Computed values

Q: What does PET-MAD-S 1.6 (machine-learned potential) give for trigonal ordered Cd0.8Hg0.2Te [P3m1]?
A: The bulk elastic modulus is 38 GPa.

Q: What does MACE-MPA-0 (machine-learned potential) give for monoclinic Rb6ClBr5 [C2/m] (-1% (100) biaxial strain)?
A: The strain energy per atom is 0.778 meV/atom and the average in-plane normal stress (+ tensile, − compressive) is -0.353 GPa.

Q: What does DFT-PBE give for monoclinic ordered Ge0.75Si0.25O2 [C2/m] (uniaxial strain ∥ [001]: +2%)?
A: The V/N is 9.4 Å³/atom.

Task: estimate the DFT (LDA) result for PbHgSeTe [R3m] (at 1.5 GPa).
Answer: V/N 26.4 Å³/atom

Task: estimate the PET-MAD-S 1.6 (machine-learned potential) result for rutile GeO2 [P42/mnm] (at 3 GPa).
Answer: V/N 9.2 Å³/atom
When GeO2 (P42/mnm) at ambient pressure is measured, the volume is 9.21 Å³/atom (diffraction).

Q: What does GW (G₀W₀@PBE) give for zinc-blende indium phosphide [F-43m] (-0.5% (001) biaxial strain)?
A: The calculated min. direct gap is 0.915 eV.
Measurements on unstrained InP (F-43m) find a band gap of 1.35 eV (300 K).

Task: estimate the PET-MAD-S 1.6 (machine-learned potential) result for LiCaInF6 [P-31c].
Answer: lowest Γ-point phonon frequency excluding acoustic modes (imaginary reported as negative) 83.96 cm-1

Q: What does PET-OMAD-S (machine-learned potential) give for orthorhombic HfTa3Si4 [Pmm2]?
A: The V/N is 16.1 Å³/atom.

Task: estimate the DFT-PBEsol result for La2GeSiO7 [Cm].
Answer: hole conductivity effective mass (directional harmonic mean) 1.493 mₑ, Hill-averaged shear modulus GH 27.91 GPa, polycrystalline Young's modulus (Hill) 77.06 GPa, ν (Hill average) 0.381 and polycrystalline longitudinal sound velocity 5.434 km s⁻¹

Task: estimate the r2SCAN+rVV10 result for tetragonal ordered BaZr0.5Ti0.5O3 [P4/mmm] (remark: doubtful: it includes the strain energy of another functional's geometry).
Answer: formation energy from the elements -3.56 eV per atom

Task: estimate the GLLB-SC result for monoclinic InGaO3 [Cm] (uniaxial strain ∥ [010]: +3%).
Answer: calculated bandgap energy 2.83 eV
Measurements on unstrained InGaO3 (β-Ga2O3 type, C2/m) find a band gap of 3.3 eV (approximate).

Task: estimate the MACE-MPA-0 (machine-learned potential) result for CaMg4Mn [P-6m2].
Answer: formation energy from the elements 0.20 eV per atom

Q: What does DFT-PBEsol give for Ga3AlN4 [P3m1] (-1% uniaxial strain along [0001])?
A: The V/N is 11.5 Å³/atom.

Q: What does PET-OMAD-S (machine-learned potential) give for tetragonal Ga5Sb4Bi [I-4m2]?
A: The V/N is 29.1 Å³/atom.

Q: What does DFT-PBEsol give for rhombohedral Li2TaAsO6 [R-3]?
A: The lowest Γ-point phonon frequency excluding acoustic modes (imaginary reported as negative) is 85.48 cm-1.

Q: What does DFT-PBE give for orthorhombic scandium niobate [Cmc21]?
A: The calculated bandgap energy is 2.95 eV.
When ScNbO4 (monoclinic wolframite-type, P2/c) is measured, the band gap is 4.8 eV (powder, UV-vis diffuse reflectance).

Task: estimate the DFT-PBEsol result for MoSnO4 [Cmmm] (+3.6% shear strain between [010] and [100]).
Answer: calculated bandgap energy 0.00 eV

Q: What does DFT-PBE give for monoclinic ZrSiN2O [Cc]?
A: The electron effective mass m* is 2.10 mₑ.

Q: What does DFT-HSE06 give for an atomically thin sheet of chromium(III) oxychloride?
A: The ionization potential (IP) is 7.53 eV.

Q: What does PW91 give for trigonal MgPbZnS3 [P3m1]?
A: The electron effective mass m* is 0.28 mₑ.

Q: What does DFT-PBEsol give for CsCl-type LiAg [Pm-3m] (remark: doubtful)?
A: The density is 6.342 g/cm³.
In experiments on LiAg (Pm-3m), the density is 5.99 g/cm³ (CsCl type).

Task: estimate the RPBE result for an atomically thin sheet of AuAlSe2 (biaxially strained in plane by +0.75%).
Answer: calculated min. direct gap 0.707 eV

Task: estimate the DFT-HSE06 result for orthorhombic selenium tetrachloride [P212121].
Answer: calculated min. direct gap 3.219 eV

Task: estimate the DFT-r2SCAN result for cubic Cs2PbF6 [Fm-3m] (at a pressure of 2 GPa) (remark: doubtful).
Answer: hole conductivity effective mass (directional harmonic mean) 4.670 mₑ

Task: estimate the DFT-PBEsol result for orthorhombic ordered Ta0.75Nb0.25 [Cmmm].
Answer: density of states within about 0.2 eV of the Fermi energy 1.440 states/eV per atom and avg. Fermi velocity vF 4.464 10⁵ m/s

Task: estimate the PET-MAD-S 1.6 (machine-learned potential) result for rhombohedral Ga7CCl12 [R-3].
Answer: elastic modulus C44 12.17 GPa

Task: estimate the TPSS result for orthorhombic CoRh [Cmcm] (remark: not the ground state).
Answer: density of states within about 0.2 eV of the Fermi energy 1.075 states/eV per atom, avg. Fermi velocity vF 2.739 10⁵ m/s, near-EF spin polarization -15.96 % and maximum spin magnetic moment on a single atom 1.972 μ_B

Task: estimate the DFT (LDA) result for antiferrodistortive ETO (+2.4% (001) biaxial strain).
Answer: strain perpendicular to the (001) plane -1.576 %

Q: What does PBEsol+SOC give for antiperovskite La3AlC (+3% biaxial strain in (001), no Poisson relaxation)?
A: The density of states within about 0.2 eV of the Fermi energy is 0.779 states/eV per atom.

Task: estimate the DFT-PBEsol result for rhombohedral aluminium sulfide [R-3c].
Answer: V/N 17.1 Å³/atom

Q: What does SevenNet-l3i5 (machine-learned potential) give for SnSi2 [Imm2]?
A: The V/N is 25.3 Å³/atom.

Q: What does DFT-PBEsol give for Pb2CoZnO4 [P4/mmm]?
A: The density of states within about 0.2 eV of the Fermi energy is 0.491 states/eV per atom, the near-EF spin polarization is -69.93 % and the maximum spin magnetic moment on a single atom is 1.756 μ_B.